Calculated properties

Crystal, Space group, Case, Functional, Result, lab value
K2Ca2SbBi, "P4mm, tetragonal", -, AK13, calculated minimum direct band gap 2.819 eV, -
P4Se3, "Pnma, orthorhombic", -, HSE06+D3(BJ), calculated minimum direct band gap 2.139 eV, -
B1 ZnO, -, [111] axis strained uniaxially by -1%, HISS, calculated minimum direct band gap 5.085 eV, unstrained ZnO (P63mc): band gap = 3.2 eV (bulk)
B5PAsSb3, R3m, +0.75% biaxial strain in the (10-10) plane, DFT-HSE06, calculated minimum direct band gap 1.718 eV; energy relative to the unstrained structure 1.698 meV/atom; average in-plane stress (σxx + σyy)/2 (tensile > 0) 2.276 GPa, -
MgSe, P42/mnm, at 3 GPa, r2SCAN0, calculated minimum direct band gap 4.873 eV, "MgSe (zinc blende, F-43m) at ambient pressure: band gap = 4.05 eV (300 K)"
CsKNa2Te2, P4mm, -1.2% biaxial strain in the (110) plane, DD-RSH-CAM, calculated minimum direct band gap 3.583 eV, -
NaCuC2, "P4/mmm, tetragonal", -, DFT-HSE06, calculated minimum direct band gap 2.357 eV, -
Sc3In3Ga2N8, "P2/m, monoclinic", -2.4% biaxial strain parallel to (010), r2SCAN+D3(BJ)+SOC, calculated minimum direct band gap 2.143 eV, -
PbSiS4, "I-4, tetragonal", -, DSH, calculated minimum direct band gap 2.463 eV, -
In4GaP3As2, "Imm2, orthorhombic", -, GW (G₀W₀@r2SCAN), calculated minimum direct band gap 0.971 eV, -
2H delafossite CuAlO2, -, -, DFT-HSE06, calculated minimum direct band gap 3.940 eV, -
Al3P2As, "I-4m2, tetragonal", under an applied pressure of 2 GPa, DFT (LDA), calculated minimum direct band gap 1.737 eV, -
CsLiPbF6, "P312, trigonal", -, CAM-B3LYP, calculated minimum direct band gap 8.855 eV, -
PbGeSeTe, "R3m, rhombohedral", with the lattice vectors of PbSnSeTe, revPBE0, calculated minimum direct band gap 1.660 eV, -
BaTiO3, "R-3, rhombohedral", with the lattice vectors of BaZrO3, DFT-HSE06, calculated minimum direct band gap 5.193 eV, "unstrained BaTiO3 (P4mm): smallest direct gap = 3.05 eV (298 K, optical absorption)"
α-GeSe, "Pnma, orthorhombic", -1.5% biaxial strain parallel to (001), DFT-HSE06, calculated minimum direct band gap 1.424 eV, "unstrained GeSe (Pnma): smallest direct gap = 1.15 eV (single crystal, room-temperature absorption)"
CdGa2Se4, "P-42m, tetragonal", with the lattice vectors of CdGa2S4, RS-DDH, calculated minimum direct band gap 2.536 eV, "unstrained CdGa2Se4 (thiogallate, I-4): smallest direct gap = 2.32 eV (300 K, allowed transition, optical)"
MgB2GeN4, "I-42m, tetragonal", [100] axis strained uniaxially by +2.4%, DFT-PBEsol, calculated minimum direct band gap 2.982 eV, -
Rb2KTlI4, P2/m, -, rVV10, calculated minimum direct band gap 3.226 eV, -
ScIn2AlN4, "Amm2, orthorhombic", under an applied pressure of 8 GPa, DFT-PBEsol, calculated minimum direct band gap 1.495 eV, -
ZnAl2GeN4, "Pm, monoclinic", -, DFT-HSE06, calculated minimum direct band gap 2.986 eV, -
ZrS2, "P6_3mc, hexagonal", [11-20] axis strained uniaxially by +2%, HISS, calculated minimum direct band gap 2.856 eV, -
CdAg2ZrS4, "I-4, tetragonal", -, DFT-HSE06, calculated minimum direct band gap 3.006 eV; hole effective mass mh* harmonically averaged over directions 1.072 m_0, -
rhombohedral WS2, -, [11-20] axis strained uniaxially by +0.5%, r2SCAN0, calculated minimum direct band gap 3.067 eV, "unstrained WS2 (3R, R3m): smallest direct gap = 2.06 eV (77 K, A exciton transition energy, exciton binding not added)"
YHf2NbO8, "I-4, tetragonal", with the lattice vectors of ScHf2NbO8, DFT-HSE06, calculated minimum direct band gap 5.209 eV, -
KAg2PSe4, "I-42m, tetragonal", -, DFT-r2SCAN, calculated minimum direct band gap 1.212 eV, -
Y3Sc2Al2N7, "I4/mmm, tetragonal", -, HSE12s, calculated minimum direct band gap 1.243 eV; hole effective mass mh* harmonically averaged over directions 0.370 m_0, -
Rb4H4TeS3, P1, on the lattice of K4H4TeS3, PBE0, calculated minimum direct band gap 2.939 eV, -
AlB2PAs2, "Imm2, orthorhombic", under an applied pressure of 5 GPa, r2SCAN50, calculated minimum direct band gap 4.277 eV, -
AsSeCl, C2/m, -, DD-PBE0, calculated minimum direct band gap 1.977 eV, -
Sc2InAl2N5, "C2/m, monoclinic", +2% biaxial strain parallel to (001), HISS, calculated minimum direct band gap 3.785 eV, -
BiNbO4, "C2/c, monoclinic", -2% biaxial strain parallel to (001), MS1, calculated minimum direct band gap 2.929 eV, "BiNbO4 (P-1): optical gap = 3.36 eV (at an unstated temperature, by diffuse reflectance, on a polycrystal)"